According to OFR2, cupric oxide in P4_2/mmc, No. 131 has an electronic density of states near the Fermi level (within about 0.4 eV) of 0.564 states/eV per atom. At the HSE06@PBE level, mixed-valence perovskite CsAuBr3 shows a theoretical band-gap energy of 1.05 eV. Measurements on it find a band gap of 1.6 eV (optical measurement). At the PBEsol level, Sc8AsP3Sb4 in I4/mmm, No. 139 shows a V/N of 21.6 Å^3/atom. At the r2SCAN level, SrAgZn in P-62m shows an electronic density of states near the Fermi level (within about 0.4 eV) of 0.607 states/eV per atom. At the HISS+SOC level, Se substituting for Te in a sheet of WTe2 (7.14% Se) (remark: doubtful) shows an electron affinity χ of 3.59 eV. According to HSE06, the (110) surface of SrSb2 in P21/m (6.4 Å film) has an ionization potential of 4.40 eV. At the PBEsol level, the (11-20) Sr2NiCu surface in R3m, No. 160 (8.3 Å thick) shows an electron work function of 2.83 eV. At the MACE-MPA-0 (machine-learned potential) level, RhCoNiAl3 in P4mm, No. 99 shows a V/N of 12.4 Å^3/atom. At the PBEsol level, the (100) SrZnBiSb surface in I4/mmm, No. 139 (4.5 Å thick) shows an ionization potential of 4.32 eV. According to r2SCAN, Ge in R-3m has a compression modulus of 77 GPa. In experiments on Ge (Fd-3m), the bulk modulus is 77.2 GPa. According to HSE06, the (11-20) BaMgAuZn surface in R3m, No. 160 (4.7 Å thick) (remark: doubtful: it includes the strain energy of another functional's geometry) has a surface energy γ of 0.62 J/m2. According to r2SCAN, the (10-10) Mn3Cu4Ge2 surface in P-62m, No. 189 (12.0 Å thick) has a mean nearest-neighbor separation of 2.497 Å, an extent of the slab's atomic coordinates along the surface normal of 10.38 Å and a shortest nearest-neighbor distance of 2.459 Å. At the vdW-DF2 level, the (010) Rb2CdSbH surface in P2_1/m, No. 11 (9.4 Å thick) shows a theoretical direct band gap of 0.917 eV. At the HSE03 level, an ultrathin sheet of InSe2 in C2/m, No. 12 (3 ML) shows a theoretical direct band gap of 1.243 eV. According to LDA, Br incorporated on the I sublattice in a sheet of CaTlTeI (sublattice concentration 1/9) (remark: doubtful: it includes the strain energy of another functional's geometry) has an energy of substitution of -0.51 eV. According to r²SCAN+rVV10, Co substituting for Pt (10-fold site) in YScPt2 in P21/m (1 in 16) has an energy of substitution of 2.71 eV.